Task: estimate the r2SCAN result for TiNb$_{2}$Mn$_{3}$ [P4/mmm, #123] (under uniaxial strain of +0.5% in the [100] direction).
Answer: lattice constant c 9.049 Å, density 7.938 g/cm³, mean distance to the nearest neighbour 2.616 Å, shortest distance from Mn to its first shell of neighbours 2.609 Å, longest distance from Mn to its first shell of neighbours 2.642 Å and mean transverse strain -0.103 %

Q: What does r2SCAN give for KNaTeBr$_{6}$ [P312, #149] (under uniaxial strain of +1% in the [11$\bar{2}$0] direction)?
A: The lattice constant c is 6.997 Å, the density is 3.367 g/cm³, the mean distance to the nearest neighbour is 2.817 Å, the shortest distance from Br to its first shell of neighbours is 2.728 Å, the longest distance from Br to its first shell of neighbours is 3.313 Å and the mean transverse strain is -0.414 %.

Task: estimate the r2SCAN result for InCoF$_{6}$ [R$\bar{3}$, #148].
Answer: lattice constant c 13.90 Å, density 4.566 g/cm³ and mean distance to the nearest neighbour 1.932 Å

Task: estimate the r2SCAN result for Bi$_{2}$O$_{2}$Se [I4/mmm, #139] (under uniaxial strain of +0.5% in the [100] direction).
Answer: lattice constant c 12.27 Å, density 9.417 g/cm³, mean distance to the nearest neighbour 2.512 Å, shortest distance from O to its first shell of neighbours 2.316 Å, longest distance from O to its first shell of neighbours 2.322 Å and mean transverse strain -0.146 %
Experimentally, unstrained Bi2O2Se (tetragonal layered, I4/mmm) has a = 3.88, c = 12.16 Å.

Q: What does PBEsol give for NaBiO$_{2}$ [C2/c, #15]?
A: The lattice constant c is 5.899 Å, the density is 7.205 g/cm³ and the β of the conventional cell is 126.7 °.
Experiment gives it a = 7.392, b = 7.255, c = 5.882 Å (diffraction, on the paper's own axes).

Task: estimate the r2SCAN result for CaBi2HfO6 [R3] (at 6 GPa) (remark: doubtful: two programs disagree under PBEsol).
Answer: lattice constant c 14.25 Å

Task: estimate the r2SCAN result for MoMnFeAl [P4mm, #99] (+2.4% (100) biaxial strain).
Answer: lattice constant c 5.916 Å, density 7.559 g/cm³, mean distance to the nearest neighbour 2.528 Å, shortest distance from Al to its first shell of neighbours 2.559 Å, longest distance from Al to its first shell of neighbours 3.004 Å and strain normal to the (100) plane -1.490 %

Q: What does HSE06 give for La$_{2}$Mn$_{2}$O$_{3}$Te$_{2}$ [I4/mmm, #139] (-2.4% (100) biaxial strain)?
A: The lattice constant c is 20.28 Å, the density is 6.526 g/cm³, the mean distance to the nearest neighbour is 2.384 Å, the shortest distance from La to its first shell of neighbours is 2.354 Å, the longest distance from La to its first shell of neighbours is 2.416 Å and the strain normal to the (100) plane is 1.852 %.

Q: What does PBEsol give for BiTlF6 [R-3] (+2.4% biaxial strain in the (10-10) plane)?
A: The lattice constant c is 15.75 Å, the density is 5.458 g/cm³, the mean distance to the nearest neighbour is 2.188 Å, the shortest distance from Tl to its first shell of neighbours is 2.177 Å, the longest distance from Tl to its first shell of neighbours is 2.182 Å and the strain normal to the (10-10) plane is -1.228 %.

Task: estimate the r2SCAN result for ZrAl3-type Pd3In [I4/mmm] (+1% biaxial strain in the (100) plane).
Answer: lattice constant c 15.46 Å, density 11.20 g/cm³, mean distance to the nearest neighbour 2.790 Å, shortest distance from In to its first shell of neighbours 2.788 Å, longest distance from In to its first shell of neighbours 2.886 Å and strain normal to the (100) plane -1.250 %

Task: estimate the PBEsol result for CsAuZrF$_{6}$ [C2, #5] (remark: doubtful).
Answer: lattice constant c 5.953 Å

Task: estimate the r2SCAN result for NaCdPO$_{4}$ [I$\bar{4}$, #82] (-1.5% (100) biaxial strain).
Answer: lattice constant c 7.511 Å, density 3.601 g/cm³, mean distance to the nearest neighbour 1.736 Å, shortest distance from Na to its first shell of neighbours 2.264 Å, longest distance from Na to its first shell of neighbours 2.279 Å and strain normal to the (100) plane 1.538 %